Formula, Space group, Case, observed, Functional, Remark, Result
amorphous In-Ga-Zn oxide (In:Ga:Zn = 1:3:2), -, "O atom (bonded to 2 In, 1 Ga and 1 Zn; 3.92 Å from the defect) at an O vacancy (charge 0; the missing O was bonded to 1 In and 2 Ga; nearest metals Ga at 1.5 Å, Ga at 1.6 Å, In at 2.7 Å, Zn at 3.3 Å and In at 3.5 Å)", -, LAK on r2SCAN geometries, such values missed their lab check; a learned potential made the glass, oxygen-17 quadrupolar coupling C_Q -2.50 MHz
baddeleyite-type HfO2, -, "Hf-site Ru, charge -1, spin 1/2, about C1 symmetry, nucleus: O with 3 Hf at 2.12 to 2.24 Å and 1 Ru at 2.18 Å, 2.18 Å from the atom with the most spin", -, DD-PBE0 on HSE06 geometries, -, ¹⁷O isotropic hyperfine coupling constant -10.2 MHz; uniaxial hyperfine constant b of the oxygen-17 nucleus (A∥ = a + 2b) -3.82 MHz; quadrupolar coupling constant χ of oxygen-17 -2.11 MHz; integrated spin magnetization in the atom's Voronoi volume 0.019 electrons
BAs, F-43m, under [110] uniaxial tensile stress, -, r²SCAN, -, "lowest phonon frequency at 20% tensile strain (small-supercell wavevectors, translational modes excluded, negative if imaginary) 4.06 THz"
vacant N site near the junction of Si3N4 with the (001) surface of Si, -, "3-coordinated site (all Si) in amorphous Si3N4, 0.2 Å away from interface 2", -, TASK, one site in one model; the same calculation in HSE06 missed its lab check, "ε(0/-1) − E_VBM, Si 0.50 eV"
GaAs, F-43m, "Ga on As's site at the Ga core of the 90° Shockley partial, Burgers vector 1/6⟨112⟩, line along ⟨110⟩, glide plane (111), core structure: glide set, with the double-period reconstruction, one defect per 16.0 Å of line", -, HSE06 on r2SCAN geometries, the same calculation in r2SCAN missed its lab check in Si, "defect–dislocation interaction energy, attraction counted as positive, Fermi energy 0.45 eV above the valence band edge 1.77 eV; defect–dislocation interaction energy, attraction counted as positive, Fermi energy 1.19 eV above the valence band edge 0.40 eV"
β-Si3N4(0001) with 6.0 NH2 and 6.0 NH per nm², -, "etch step (*N)2(*NH)SiF + H2O(g) → (*N)2SiF(OH)···*NH2 (H2O adding across the Si-N back bond (to *NH); biaxially strained by -4%), 1.38 nm² cell", -, r2SCAN+rVV10, this method missed its lab check on barriers, E(TS) − E(adsorbed reactants) 1.87 eV; ETS (relative to separated reactants) 1.41 eV; backward barrier 0.76 eV
the reaction H2* + O* → OH* + H* on Ru(0001) precovered with 7.9 O per nm², -, 1.02 nm² cell, -, optB88-vdW//rev-vdW-DF2, the same calculation in rev-vdW-DF2 missed its lab check on clean surfaces' barriers, "transition-state energy relative to the separately adsorbed reactants 0.71 eV; reverse activation barrier from the separately adsorbed products 0.87 eV; coverage-induced shift of the transition-state energy from its clean-surface value, both relative to the gas phase 0.72 eV"
bare Cu(100), -, "reaction H2 → H* + H*, 1.01 nm² cell, gas at 10 Pa", -, transition-state theory on rev-vdW-DF2//r2SCAN+rVV10, r2SCAN+rVV10 missed its lab check on barriers; assumes that the H is carried off, "log10 of the net turnover frequency in s⁻¹ at 150 °C, neglecting competing reactions -1.6; log10 of the net turnover frequency in s⁻¹ at 250 °C, neglecting competing reactions -0.8; log10 of the net turnover frequency in s⁻¹ at 350 °C, neglecting competing reactions -0.1; log10 of the net turnover frequency in s⁻¹ at 450 °C, neglecting competing reactions 0.3"
lone Xe atom on a substrate-free pristine SiO2 bilayer with a hexagonal lattice, -, physisorbed, -, HSE06-D3(BJ) on r2SCAN+rVV10 geometries, -, calculated Γ-point energy gap Eg in a supercell with 84 sheet atoms 7.06 eV
3C-SiC, F-43m, "Zn on Si's site, in its lowest form at each charge", -, r²SCAN, not checked against measurements, "minimum principal component of the elastic dipole tensor, charge state -1, Fermi level at the valence band maximum (positive for expansion) 2.6 eV; elastic dipole P_mid (intermediate eigenvalue, positive for outward expansion of the crystal), charge -1, EF = VBM 9.5 eV; elastic dipole tensor, max. principal value (q = -1, EF at VBM, > 0 for expansion) 9.5 eV"
gaseous IrOCl⁺, -, "doublet, cation of: chlorooxoiridium", -, ωB97X-D3(BJ), -, harmonic frequency 1 of 3 (lowest to highest) 121 cm^-1; harmonic frequency 2 of 3 (lowest to highest) 500 cm^-1; harmonic frequency 3 of 3 (lowest to highest) 1146 cm^-1
amorphous indium gallium oxide with an atomic In:Ga ratio of 1:5, -, "O atom (bonded to 1 In and 2 Ga; 3.71 Å from the defect) at an O vacancy (charge +2; the missing O was bonded to 1 In and 3 Ga; nearest metals In at 2.0 Å, Ga at 2.2 Å, Ga at 2.4 Å, Ga at 2.8 Å and Ga at 3.3 Å)", -, LAK on r2SCAN geometries, such values missed their lab check; a learned potential made the glass; includes a lasting rearrangement of the glass, oxygen-17 quadrupolar coupling C_Q 4.84 MHz
polar orthorhombic HfO2 (space group 29) with cation-site Ba at 3.12% and compensating O vacancies on 1.56% of the O sublattice, -, "lattice-matched to the polar phase's (001) plane under 0% biaxial strain, own minimum-energy orientation, cation disorder from a single Hf31BaO63 SQS", -, HSE06 on r2SCAN+rVV10 geometries, not checked against measurements, calculated energy gap (counting any defect levels) 5.58 eV
bare (111)-oriented rhodium surface, -, "O atom (bonded to S, and to Rh of the surface) of intact adsorbed SOCl2, surface concentration Γ = 1.01 nm⁻²", -, r2SCAN on r2SCAN+rVV10 geometries, "at best metastable, as a reacted form is lower", "Bader effective charge of oxygen in the ground state -1.17 e; Bader atomic charge q(O) in the core-hole final state, hole charge counted -0.77 e; ΔN_Bader of the adsorbate (core-hole state minus ground state, overestimates charge transfer) 0.80"
Mo(110) with half a monolayer of O adsorbed at three-fold hollows in a (2×1) pattern, -, "Mo atom (bonded to 2 O and 2 Cl, and to O and Mo of the surface) of intact adsorbed MoO2Cl2, surface concentration Γ = 0.89 nm⁻²", -, r2SCAN ΔSCF on r2SCAN+rVV10 geometries, "not checked against measurements; partly dissociated, with a bond stretched by over 18%; less sure for a transition metal in a compound", "Mo 3d5/2 core-level shift (CLS) referenced to Mo with 2 O and 2 Cl neighbors in the free MoO2Cl2 molecule, with the adsorbate-free substrate's work function added -4.68 eV; initial-state contribution to the Mo 3d5/2 core-level shift relative to Mo bonded to 2 O and 2 Cl in gas-phase MoO2Cl2, after adding the work function of the adsorbate-free surface -0.57 eV; final-state (screening) part of the Mo 3d5/2 shift (relative to Mo bonded to 2 O and 2 Cl in gaseous MoO2Cl2, after adding the adsorbate-free surface's work function) -4.11 eV"
gaseous Ge(dmamp), -, name: (1-dimethylamino-2-methyl-2-propoxo)germanium, -, ωB97M-V//ωB97X-D3(BJ), not checked against measurements, IE_v 5.35 eV; adiabatic ionisation potential (AIP) 5.12 eV; adiabatic electron affinity (rearranged anion) 0.13 eV; vertical detachment energy (VDE) of the structurally rearranged anion 0.84 eV
amorphous SiO2 of low density, -, "one Xe atom, at one cell's bottleneck, in a ring of 9 Si and 9 O atoms, centred 2.56 Å from the nearest atom of the undisturbed glass, closest contact Xe to O 2.98 Å", -, transition-state theory on r2SCAN+rVV10, not checked against measurements; the glass is a bond-switching model; uncertain by an order of magnitude or more; a real film may be far more permeable, log10 of that cell's dilute-gas permeability in mol/(m s Pa) at 200 °C -18.9; log10 of that cell's dilute-gas permeability in mol/(m s Pa) at 400 °C -17.5; log10 of that cell's dilute-gas permeability in mol/(m s Pa) at 900 °C -16.0
amorphous Al2O3 with 7.2 OH per nm², -, "reaction [C2H5O]* + MoOCl4 → Cl* + [C2H5O]MoOCl3 at a full inhibitor layer of ethanol (bound by EtOH + OH* → C2H5O* + H2O; 5.4 per nm²), less one molecule per cell,, 1.11 nm² cell", -, r2SCAN+rVV10, an unconfirmed saddle; one patch of a glass that a learned potential made; the slab has a lower form, "Bader atomic charge of the Al atom taking part in the reaction, at the transition state 2.59 e; Bader atomic charge of the O atom taking part in the reaction, at the transition state -1.37 e; Bader atomic charge of the Mo atom taking part in the reaction, at the transition state 2.35 e; Bader atomic charge of the Cl atom taking part in the reaction, at the transition state -0.60 e"
gas-phase reaction HfI4 + HOSiH2OSiH2OH → Hf(OSiH2OSiH2OH)I3 + HI, -, path: proton relay through the neighboring OH; second reactant: a molecular model of a pair of neighbouring silanols; surface modeled: silica, -, PBE0-D3(BJ)//ωB97X-D3(BJ), not checked against measurements; the direct proton transfer may be lower, enthalpy of the singlet transition state for step 1 of 2 relative to the separated reactants at 298 K -30.2 kJ mol⁻¹
B substituting for Si at the coincidence interface of tetragonal WSi2(110) with Si-terminated 3C-SiC(111), -, "one impurity atom per 0.71 nm², near-coincidence match of 4:9 surface cells, in-plane rotation 0.2°, misfit accommodated by straining SiC -1.7% and -2.5%", -, RPBE, "the same calculation in r2SCAN missed its lab check; an idealized interface, with no sites tried inside the SiC; includes a transfer of charge that parted faces wouldn't have", "Rice-Wang change in work of separation per solute atom, solute on the SiC fracture surface (negative if embrittling) 0.13 eV"
amorphous TiO2 with 4.1 OH/nm², -, "reaction SiMe3(NMe2) → SiC5H15N(H)* (in which the surface's O-H bond parts, with what it took from the surface in brackets; SiMe3(NMe2) = (dimethylamino)trimethylsilane), 1.46 nm² periodic slab, gas held at 10 Pa", -, transition-state theory on ωB97M-V//r2SCAN+rVV10, "r2SCAN+rVV10 missed its lab check on sticking probabilities; no saddle was found; one patch of a glass that a learned potential made; the product can fall back, so it assumes a further step that takes 1 s", "log10 of the net turnover frequency in s⁻¹ at 150 °C, neglecting competing reactions 3.1; log10 of the net turnover frequency in s⁻¹ at 250 °C, neglecting competing reactions -0.3; log10 of the net turnover frequency in s⁻¹ at 350 °C, neglecting competing reactions -2.6; log10 of the net turnover frequency in s⁻¹ at 450 °C, neglecting competing reactions -4.3"
amorphous indium gallium oxide with an atomic In:Ga ratio of 1:1, -, "O atom (bonded to 2 In and 1 Ga at 1.84 to 2.14 Å) (the lower in coupling of 2 such), undefected host, quenched structure no. 2", -, HSE06 on r2SCAN geometries, "such values missed their lab check; a learned potential made the glass; the sign means little, as η is near 1", oxygen-17 quadrupolar coupling C_Q -4.74 MHz
non-crystalline Ga2O3, -, "O atom (bonded to 2 Ga; 3.90 Å from the defect) at an O vacancy holding one H (charge -1; as H on metal; the missing O was bonded to 3 Ga; nearest metals Ga at 1.7 Å, Ga at 1.8 Å, Ga at 2.5 Å, Ga at 3.0 Å and Ga at 3.7 Å)", -, HSE06 on r2SCAN geometries, "such values missed their lab check; a learned potential made the glass; metals trap two of the electrons, and in HSE06 such forms are almost never as stable as charge +1; the sign means little, as η is near 1", oxygen-17 quadrupolar coupling C_Q -5.17 MHz
cuprite Cu2O, -, O-site C, -, G0W0 from r2SCAN + r2SCAN relaxation energies, "spin-orbit coupling matters here, and is left out; the carriers probably lie mostly on the host's atoms; not converged with the cell's size; not checked against measurements", transition level ε(−/0) measured from the VBM 0.84 eV
amorphous InGaZnO4 quenched at 3 K/ps, -, "O atom (bonded to 2 In and 1 Ga at 1.81 to 2.15 Å), undefected host, quenched structure no. 2", -, HSE06 on r2SCAN geometries, such values missed their lab check; a learned potential made the glass, oxygen-17 quadrupolar coupling C_Q 6.09 MHz
palladium monovacancy on the mixed palladium–silicon termination of Fe2P-type Pd2Si(10-10), -, "bulk-truncated surface, most stable termination", -, GGA-PBEsol, "not checked against measurements; the crystal distorts easily, so it may depend on the cell", effective formation energy at 300 °C relative to the stoichiometric bulk crystal 0.38 eV
"MoO2Cl2 on the Ge(100)-(2×1):Cl surface, one Cl on every dimer atom", -, associative (non-dissociative) adsorption at 0.78 nm⁻², -, HSE06-D3//r2SCAN+rVV10, not checked against measurements, E_ads (negative for stable adsorption) -0.50 eV
CaNiN, P42/mmc, -, "a = 3.581, c = 7.01 Å (diffraction)", r²SCAN, -, lattice parameter along the a axis 3.528 angstrom; c-axis length 7.035 angstrom
bare (111)-oriented iridium surface, -, "surface Ir atom (bonded to 9 Ir, and to Al of the adsorbate; level with the adsorbate-free surface's top heavy atom) beside intact adsorbed AlMe2(OiPr), surface concentration Γ = 0.98 nm⁻²", -, r2SCAN ΔSCF on r2SCAN+rVV10 geometries, "its lab check passed, but had no case like this; partly dissociated, with a bond stretched by over 18%", Ir 4f7/2 XPS peak position on a Fermi-referenced binding-energy scale calibrated with one measured line 60.29 eV; Ir 4f7/2 core-level shift with respect to the substrate line -0.52 eV; initial-state contribution to the substrate-referenced iridium 4f7/2 binding-energy shift -0.62 eV; relaxation contribution to the Ir 4f7/2 chemical shift with respect to the substrate peak 0.10 eV
"monoclinic (P21/c) Hf0.5Zr0.5O2 with Al on 6.25% of the cation sites, Si on 3.12% of the cation sites and compensating vacancies on 1.56% of the O sites", -, "stress-free, one quasi-random Zr15Hf14Al2SiO63 cell", -, DFT-LDA, not checked against measurements, calculated energy gap (counting any defect levels) 3.65 eV
anatase (TiO2)_8 containing 6 substitutional Hf at Ti positions, -, "single quasirandom supercell with C2/m symmetry at zero stress, a ≤ b along the ideal anatase axes", -, DFT-LDA, the same calculation in PBEsol on the r2SCAN+rVV10 structure missed its lab check, high-frequency dielectric constant along a 4.82; electronic dielectric constant ε∞ along b 4.78; c-axis electronic dielectric constant 4.53
NH3 adsorbed on bare RuO2(110), -, "coverage 0.85 per nm², intact", -, rev-vdW-DF2, the same calculation in r2SCAN+rVV10 missed its lab check, E_ads (negative for stable adsorption) -1.81 eV